We ran PBE on the (110) cubic double perovskite Ba2CaOsO6 surface (film thickness 6.0 Å) and found that its largest spin moment on one atom is 0.724 μB.
When the C(N) defect in AlN (doped at 1 in 18, biaxially strained by +0.75% in the (0001) plane) is calculated with PBE+D4, the largest spin moment on one atom is 0.577 μB.
When GeCrTe3 (R-3) is calculated with r²SCAN+D3(BJ), the largest spin moment on one atom is 3.316 μB. Experiment gives GeCrTe3 (R-3) an ordered moment of 3 μB (layered van der Waals crystal, ferromagnetic, single crystal, for Cr, 10 K, magnetization).
We ran RPBE on VCr2O6 (P4_2/mnm) and found that its largest spin moment on one atom is 2.171 μB.
We ran PBE+U on the (010) CrF2 surface (P2_1/c) (film thickness 9.3 Å) and found that its largest spin moment on one atom is 3.840 μB.
When the K(Ba) defect (9-fold site) in Ba4Ti2PtO10 (Cmce) (1 out of 8) is calculated with r2SCAN, the largest spin moment on one atom is 0.196 μB.
When the neutral V(Mg) defect (5-fold site) in ordered Mg2Sn0.5Si0.5O4 (P2/m) (supercell size: 28 atoms) is calculated with PBE, the largest spin moment on one atom is 0.410 μB.
When MgCr2Se4 (Fd-3m) is calculated with LDA, the largest spin moment on one atom is 3.306 μB.
When CuNi2O4 (Fd-3m) is calculated with PBE, the largest spin moment on one atom is 0.424 μB and the energy of mixing from Ni3O4 and Cu3O4 in the Fd-3m structure is -103.0 meV/atom.
When HfTi2VO8 (Cm) is calculated with B3LYP, the largest spin moment on one atom is 0.986 μB.
When ReAg2Cl6 (R-3) is calculated with PBEsol (remark: not the ground state), the largest spin moment on one atom is 2.461 μB.
When a neutral Ge vacancy in GeSi2N4 (Cc) (28-atom cell) is calculated with PBE (remark: doubtful), the largest spin moment on one atom is 0.258 μB.
We ran r2SCAN on TiBiSc2O6 (R3) and found that its largest spin moment on one atom is 0.264 μB.
When Cs4MnCoS4 (I222) is calculated with r2SCAN, the largest spin moment on one atom is 4.226 μB.
When the Sb(W) defect in a sheet of WSeTe (1 out of 12) is calculated with PW91, the largest spin moment on one atom is 0.104 μB.
We ran PBE on ilmenite NiTiO3 and found that its largest spin moment on one atom is 1.527 μB. In the lab, it shows an ordered moment of 2.3 μB (for Ni, neutron diffraction).
We ran PBE+D3(BJ) on Ca2FeO3Cl (P4/nmm) and found that its largest spin moment on one atom is 3.439 μB. Experiment gives it an ordered moment of 3.89 μB (for Fe, at 4 K, by neutron diffraction, on a powder).
When the (100) TiVO4 surface (P-42_1m) (film thickness 6.8 Å) is calculated with vdW-DF-cx, the largest spin moment on one atom is 1.420 μB.
We ran PBEsol on the (11-20) FeCo5 surface (P-6m2) (film thickness 4.9 Å) and found that its largest spin moment on one atom is 2.839 μB.
When the neutral V(Rb) defect in NaCl-type RbBr (supercell size: 32 atoms) is calculated with PBE, the largest spin moment on one atom is 0.083 μB.
We ran HSE06 on a (100)-oriented slab of MnP (thickness ~8 Å, Te replacing the outermost P atoms) and found that its largest spin moment on one atom is 3.721 μB.
When a nanosheet of AlVSe4 (P2/m) (number of layers: 2) is calculated with LDA (VWN), the largest spin moment on one atom is 0.000 μB.
We ran PBE+U on the (110) surface of Mn2V2O7 (C2/m) (15.0 Å film) and found that its largest spin moment on one atom is 4.544 μB.
We ran PBEsol on CuCrS2 (R3m) and found that its largest spin moment on one atom is 2.599 μB. Experiment gives it an ordered moment of 2.37 μB (for Cr, by neutron diffraction).